Simulation summary

NbS [P-6m2] by DFT-PBEsol → volume 15.1 Å³/atom [expt.: volume = 15.55 Å³/atom (diffraction)]
Bi6PbTe10 [R-3m], (0001) plane strained biaxially by -0.75% by GFN1-xTB (tight binding) → volume 30.3 Å³/atom [expt.: unstrained Bi6PbTe10 (R-3m): volume = 33.75 Å³/atom (diffraction)]
NiFeSbI [P3m1] by DFT-PBEsol → volume 17.8 Å³/atom
PbSi3C2Ge2 [Cm] by GFN1-xTB (tight binding) → volume 18.6 Å³/atom
Zr2SrCaO6 [Cmmm] by DFT-r2SCAN → volume 13.6 Å³/atom
L12 PdFe3, P = 3 GPa by DFT-PBE → volume 12.7 Å³/atom [expt.: PdFe3 (Pm-3m) at ambient pressure: volume = 13.91 Å³/atom (diffraction)]
1T-TiSSe [P3m1] by optB88-vdW → volume 21.0 Å³/atom
jacobsite (Fe2MnO4) by MACE-MPA-0 (machine-learned potential) → volume 11.8 Å³/atom [expt.: volume = 10.96 Å³/atom (diffraction)]
MoTiV2O8 [Cmmm] by SevenNet-0 (machine-learned potential) → volume 10.8 Å³/atom
Mo2S3 [P21/m] by DFT-PBE → volume 16.7 Å³/atom [expt.: volume = 16.48 Å³/atom (diffraction)]
ZnMgO2 [Cmmm], (001) plane strained biaxially by +1.6% by PBE+D3 → volume 12.9 Å³/atom
AlInSc2O6 [R3] by SevenNet-0 (machine-learned potential) → volume 11.4 Å³/atom
GaB5As6 [Pmm2], -3% uniaxial deformation along [001] by GFN1-xTB (tight binding) → volume 14.4 Å³/atom
MnHfSr2O6 [P4/mmm] by PET-OMat-S (machine-learned potential) (remark: not the ground state) → volume 13.1 Å³/atom
B1 ZrN, +1% uniaxial deformation along [110] by PET-OMAD-S (machine-learned potential) → volume 11.8 Å³/atom [expt.: unstrained ZrN (Fm-3m): volume = 11.99 Å³/atom (diffraction)]
WC-type NbN [P-6m2], (0001) plane strained biaxially by -1.5% by MACE-MPA-0 (machine-learned potential) → volume 10.7 Å³/atom [expt.: unstrained NbN (P-6m2): volume = 10.44 Å³/atom (diffraction)]
Cs2Ni3P2I2 [Fmm2], +0.5% biaxial strain in the (100) plane by DFT-PBEsol → volume 28.6 Å³/atom
AgLiGeO3 [Pmm2], +0.5% uniaxial deformation along [001] by DFT-PBE → volume 14.1 Å³/atom
Ir3Zr2Li3B [R3m], -1.5% uniaxial deformation along [0001] by PET-OMAD-S (machine-learned potential) → volume 13.6 Å³/atom
In4Se3S [P3m1] by SevenNet-l3i5+D3(BJ) (machine-learned potential) → volume 29.0 Å³/atom
hexagonal ReB2 by PET-OMat-S (machine-learned potential) → volume 9.2 Å³/atom [expt.: volume = 9.08 Å³/atom (diffraction)]
SnGe3Te4 [C2/m] by DFT (LDA) → volume 26.7 Å³/atom
TiSn2Ba3O9 [P4/mmm] by PET-MAD-S 1.6+D3(BJ) (machine-learned potential) → volume 13.5 Å³/atom
InSbSeTe2 [R3m] by PBE+D3(BJ) → volume 28.9 Å³/atom